DFT results

compound, space group, system, experimental value, method, remark, result
Cd2NF, No. 166, uniaxially strained by +0.5% along [0001], -, RPBE, -, mean atomic volume 16.0 A^3/atom
WReO6, I4/mmm, -, -, r2SCAN meta-GGA, "doubtful: the k-mesh, or the interpolation on it, may be too coarse", mean density of states in a window of roughly ±0.4 eV centred on EF 0.150 states/eV per atom
wurtzite BeTe, P63mc, -, "BeTe (zinc blende (B3), F-43m): bulk modulus = 66.8 GPa (powder, 300 K)", DFT (PBE), -, bulk modulus B 56 GPa
CrI3, -, sheet, -, RPBE, -, IP 5.64 eV
Ca2Si, No. 194, -, "Ca2Si (Pnma): band gap = 0.9 eV (298 K, from conductivity slope or optical absorption edge, not stated which)", DFT (PBEsol), -, calculated bandgap energy 0.00 eV
cubic perovskite SrSnO3, -, at 3 GPa, SrSnO3 (Pnma) at ambient pressure: band gap = 4.0 eV (approximate value), GLLB-SC, -, calculated bandgap energy 3.36 eV
wurtzite CdTe, P63mc, +0.5% uniaxial strain along [1-100], unstrained CdTe (F-43m): volume = 34.01 Å³/atom (diffraction), bond-order (force field), -, mean atomic volume 34.2 A^3/atom
HfSi2C2Sn, No. 44, -, -, PET-OMAD-S (machine-learned potential), -, formation enthalpy -0.01 eV/atom